| compound | symmetry | case | lab value | method | remark | result |
|---|---|---|---|---|---|---|
| LiScS$_2$ | P3m1, trigonal | - | - | r²SCAN0 | - | calculated widest DOS gap near the Fermi level E$_F$ 2.554 eV; calculated occupied-unoccupied gap 2.554 eV |
| MgGeN$_2$ | R3m, rhombohedral | - | MgGeN2 (Pna21): band gap 4.28 eV (film, optical transmittance) | PBE | - | calculated widest DOS gap near the Fermi level E$_F$ 0.281 eV; calculated occupied-unoccupied gap 0.281 eV |
| BiSbSe2Br2 | P21/m | As substituting for Se (next to 3 Sb), 1 in 8 | - | r²SCAN+D3(BJ) | - | calculated widest DOS gap near the Fermi level E$_F$ 1.064 eV; calculated occupied-unoccupied gap 0.000 eV |
| AlGa$_3$P$_4$ | P$\bar{4}$3m, cubic | point defect Hg$_\text{Ga}$, 8.33% Hg doping | - | PBEsol+D3 | - | calculated widest DOS gap near the Fermi level E$_F$ 1.402 eV; calculated occupied-unoccupied gap 0.000 eV |
| GaB$_4$P$_5$ | Cm, monoclinic | point defect Si$_\text{P}$ (site 3 of 5), substituted fraction x = 1/15 | - | PBE | - | calculated widest DOS gap near the Fermi level E$_F$ 0.276 eV; calculated occupied-unoccupied gap 0.000 eV |
| HfZrSe$_4$ | I$\bar{4}$m2, tetragonal | neutral point defect V$_\text{Hf}$, periodic cell with 30 atoms | - | r²SCAN0 | doubtful: the moment doesn't fit the electron count, so bands are partly filled on this k-mesh | calculated widest DOS gap near the Fermi level E$_F$ 0.575 eV; calculated occupied-unoccupied gap 0.000 eV; total spin moment m$_s$ of the cell 1 μB; maximum local spin moment 0.214 μB |
| rutile TiO2 | P42/mnm | Nb substituting for Ti, 1 in 8 | undoped TiO2 (rutile, P42/mnm): band gap 3.0 eV | PBE | - | calculated widest DOS gap near the Fermi level E$_F$ 1.938 eV; calculated occupied-unoccupied gap 0.000 eV |
| LiGaSSe | Pmn2$_1$, orthorhombic | - | - | HSE06 | - | calculated widest DOS gap near the Fermi level E$_F$ 1.717 eV; calculated occupied-unoccupied gap 1.717 eV |
| Ge$_2$Si | C2/m, monoclinic | - | - | PBEsol0 | - | calculated widest DOS gap near the Fermi level E$_F$ 1.611 eV; calculated occupied-unoccupied gap 1.611 eV |
| Sr2CN2Cl2 | C2/m | S substituting for N, 25% S | - | PBE0@PBE | doubtful | calculated widest DOS gap near the Fermi level E$_F$ 2.775 eV |
| tetragonal BaO$_2$ | - | point defect Lu$_\text{Ba}$, substituted fraction x = 1/8 | - | PBE | - | calculated widest DOS gap near the Fermi level E$_F$ 1.969 eV; calculated occupied-unoccupied gap 0.921 eV |
| SiGe2N4 | P21/m | - | - | revPBE+D3(BJ) | - | calculated widest DOS gap near the Fermi level E$_F$ 2.880 eV; calculated occupied-unoccupied gap 2.880 eV |
| LiCuAl$_{10}$O$_{16}$ | P2/m, monoclinic | - | - | PBEsol | - | calculated widest DOS gap near the Fermi level E$_F$ 0.637 eV; calculated occupied-unoccupied gap 0.552 eV |
| Na$_7$Al$_3$O$_8$ | P$\bar{1}$, triclinic | point defect Ga$_\text{Al}$ (site 2 of 3), substituted fraction x = 1/6 | - | PBE0+D3(BJ) | - | calculated widest DOS gap near the Fermi level E$_F$ 5.167 eV; calculated occupied-unoccupied gap 5.167 eV |
| HfSnS$_4$ | P3m1, trigonal | neutral point defect V$_\text{S}$ (site 3 of 4), periodic cell with 24 atoms | - | PBE0 | doubtful: the moment doesn't fit the electron count, so bands are partly filled on this k-mesh | calculated widest DOS gap near the Fermi level E$_F$ 1.098 eV; calculated occupied-unoccupied gap 0.000 eV; total spin moment m$_s$ of the cell 1.5 μB; maximum local spin moment 0.185 μB |
| BaSrIn$_2$O$_5$ | Cc, monoclinic | neutral point defect V$_\text{In}$ (6-fold site), periodic cell with 36 atoms | - | PBE | doubtful | calculated widest DOS gap near the Fermi level E$_F$ 1.719 eV |
| Zn$_2$SeS | P3m1, trigonal | neutral point defect V$_\text{S}$ (site 2 of 2), periodic cell with 32 atoms | - | HSE06@PBE | - | calculated widest DOS gap near the Fermi level E$_F$ 2.305 eV; calculated occupied-unoccupied gap 2.305 eV |
| Ga7AlN8 | Cm | Si substituting for N (site 2 of 6), 1 in 24 | - | HSEsol | - | calculated widest DOS gap near the Fermi level E$_F$ 1.170 eV; calculated occupied-unoccupied gap 0.856 eV; total spin moment m$_s$ of the cell 1 μB; maximum local spin moment 0.175 μB |
| Sb$_2$SeTe$_2$ | - | freestanding sheet | - | HSE06 | - | calculated widest DOS gap near the Fermi level E$_F$ 1.198 eV; calculated occupied-unoccupied gap 1.198 eV |
| Sc$_2$AlN$_3$ | Immm, orthorhombic | - | - | LDA | - | calculated widest DOS gap near the Fermi level E$_F$ 0.380 eV; calculated occupied-unoccupied gap 0.380 eV |
| Zn$_2$SnGeO$_6$ | R3, rhombohedral | point defect Sb$_\text{Ge}$, substituted fraction x = 1/4 | - | r2SCAN | - | calculated widest DOS gap near the Fermi level E$_F$ 1.783 eV; calculated occupied-unoccupied gap 0.000 eV |
| B3 AlAs | - | point defect Se$_\text{As}$, substituted fraction x = 1/16 | undoped AlAs (F-43m): band gap 2.16 eV (298 K) | HSE06 | - | calculated widest DOS gap near the Fermi level E$_F$ 1.908 eV; calculated occupied-unoccupied gap 0.000 eV |
| HfSSe | P3m1, trigonal | neutral point defect V$_\text{Se}$, periodic cell with 27 atoms | - | optB88-vdW | - | calculated widest DOS gap near the Fermi level E$_F$ 1.041 eV; calculated occupied-unoccupied gap 0.000 eV |
| HgZnTe$_2$ | R3m, rhombohedral | - | - | r²SCAN+D4 | - | calculated widest DOS gap near the Fermi level E$_F$ 0.409 eV; calculated occupied-unoccupied gap 0.409 eV |
| Li$_5$CuNb$_2$S$_8$ | P$\bar{4}$m2, tetragonal | well-separated dopants | - | r2SCAN | - | calculated widest DOS gap near the Fermi level E$_F$ 2.244 eV; calculated occupied-unoccupied gap 2.244 eV |
| AlBNP | R3m, rhombohedral | - | - | TPSS | - | calculated widest DOS gap near the Fermi level E$_F$ 0.713 eV; calculated occupied-unoccupied gap 0.713 eV |
| Al$_2$AsP | P3m1, trigonal | point defect Ge$_\text{P}$ (site 2 of 2), substituted fraction x = 1/8 | - | r2SCAN | - | calculated widest DOS gap near the Fermi level E$_F$ 1.758 eV; calculated occupied-unoccupied gap 0.000 eV |
| chalcopyrite MgSiN$_2$ | I$\bar{4}$2d, tetragonal | neutral point defect V$_\text{Mg}$, periodic cell with 32 atoms | undoped MgSiN2 (wurtzite-type superstructure, orthorhombic, Pna21): band gap 5.6 eV (powder, X-ray absorption and emission spectroscopy) | PBE0@PBE | - | calculated widest DOS gap near the Fermi level E$_F$ 2.441 eV; calculated occupied-unoccupied gap 1.786 eV; total spin moment m$_s$ of the cell 2 μB; maximum local spin moment 0.164 μB |
| BaTiO$_3$ | Pm, monoclinic | neutral point defect O$_\text{i}$, periodic cell with 30 atoms | undoped BaTiO3 (perovskite, P4mm): band gap 3.22 eV | HSE06 | - | calculated widest DOS gap near the Fermi level E$_F$ 3.452 eV; calculated occupied-unoccupied gap 3.452 eV |
| Ge$_3$Si$_3$N$_8$ | P$\bar{6}$, hexagonal | - | - | HSEsol | - | calculated widest DOS gap near the Fermi level E$_F$ 4.393 eV; calculated occupied-unoccupied gap 4.393 eV |
| Si$_2$GeN$_4$ | P2$_1$/m, monoclinic | point defect C$_\text{N}$ (site 2 of 4), substituted fraction x = 1/16 | - | HSE06@PBE | - | calculated widest DOS gap near the Fermi level E$_F$ 2.632 eV; calculated occupied-unoccupied gap 1.965 eV; total spin moment m$_s$ of the cell 1 μB; maximum local spin moment 0.225 μB |
| Mg$_3$ZnF$_8$ | Immm, orthorhombic | - | - | PBEsol | - | calculated widest DOS gap near the Fermi level E$_F$ 5.386 eV; calculated occupied-unoccupied gap 5.386 eV |